DFT results

Within PBE, TaVO5 [Pm] (at 9 GPa) is found to have a theoretical smallest valence-to-conduction band gap at the same k-point of 1.418 eV. the lithium molybdenum oxide Li6MoO6 [R-3, rhombohedral] was studied in HSE06@PBE, where its theoretical smallest valence-to-conduction band gap at the same k-point equals 4.323 eV. barium triselenide (BaSe3) [P-42_1m, tetragonal] (-3% [100] uniaxial strain) was studied in PBEsol, where its theoretical smallest valence-to-conduction band gap at the same k-point equals 0.860 eV. In the lab, unstrained BaSe3 (P-421m) shows a smallest direct gap of 1.7 eV (powder, optical absorption edge). LiSbS2 [R-3m, rhombohedral] (using the LiSbSe2 cell parameters) was studied in GW (G0W0 from PBE), where its theoretical smallest valence-to-conduction band gap at the same k-point equals 1.596 eV. the scandium indium nitride Sc5InN6 [P2/m, monoclinic] (under uniaxial strain of +2% in the [010] direction, other dimensions fixed) was studied in PBEsol0, where its theoretical smallest valence-to-conduction band gap at the same k-point equals 2.167 eV. the indium scandium nitride InScN2 [P-4m2, tetragonal] was studied in GW (G0W0 from PBE), where its theoretical smallest valence-to-conduction band gap at the same k-point equals 2.750 eV. the silver aluminum platinum oxide AgAlPt3O8 [R3m, rhombohedral] (ε_biax = +2% in the (0001) plane) was studied in mBJ, where its theoretical smallest valence-to-conduction band gap at the same k-point equals 1.551 eV. K3NaCr2O8 [P-3m1] was studied in PBE0, where its theoretical smallest valence-to-conduction band gap at the same k-point equals 5.037 eV.